DFT results

1. Sc2Cd2InGaC4 (space group I-42m): DFT-PBE volume 16.6 Å³ per atom
2. Mg-Ag-Au-Zn compound Mg5AgAuZn5 (space group Pm): PET-OMAD-S (machine-learned potential) volume 17.6 Å³ per atom
3. monoclinic HfO2 (space group P21/c): DFT-r2SCAN volume 11.5 Å³ per atom [measured: volume = 11.53 Å³/atom (diffraction)]
4. rutile-type zirconium oxide (space group P42/mnm): DFT-PBEsol volume 12.8 Å³ per atom [measured: ZrO2 (P21/c): volume = 11.70 Å³/atom (diffraction)]
5. GeSb2Se2Te2 (space group R3m): optB88-vdW volume 30.2 Å³ per atom
6. lithium aluminum gallium carbide Li4Al3GaC4 (space group P-43m): DFT-PBEsol (remark: doubtful) volume 9.8 Å³ per atom
7. yttrium scandium aluminum nitride YSc3AlN5 (space group Cm): SevenNet-0 (machine-learned potential) volume 11.5 Å³ per atom
8. nickel gallium silicide Ni6GaSi (space group P4/mmm): DFT (LDA) volume 10.3 Å³ per atom